At the MACE-MPA-0 (machine-learned potential) level, mercury zinc indium oxide (HgZn₂In₂O₆) [R3m] shows a volume of 14 Å³/atom.

According to GGA-PBEsol, the Ti-Ir-Rh-Cd compound TiIrRhCd [F4̄3m] has a volume of 15 Å³/atom.

According to GGA-PBEsol, Ga₅P₃Se₃ [Pmm2] has a volume of 22 Å³/atom.

At the SevenNet-0 (machine-learned potential) level, AlCdSiN₃ [P2₁] (+3% biaxial strain in the (100) plane) shows a volume of 12 Å³/atom.

According to PET-OMAD-S (machine-learned potential), thallium silver bismuth chloride (Tl₂AgBiCl₆) [Fm3̄m] has a volume of 29 Å³/atom.

At the GGA-PBEsol level, MgHg2S3 [Cc] (+1.2% uniaxial strain along [010]) shows a volume of 24 Å³/atom.

At the PET-OMAD-S (machine-learned potential) level, Ba2BiSbO6 [R-3] (-1% biaxial strain in the (0001) plane) shows a volume of 15 Å³/atom. As measured, unstrained Ba2BiSbO6 (R-3) has a volume of 15.66 Å³/atom (diffraction).

At the DFT-LDA level, beryllium zinc telluride (BeZnTe₂) [I4̄2d] shows a volume of 24 Å³/atom.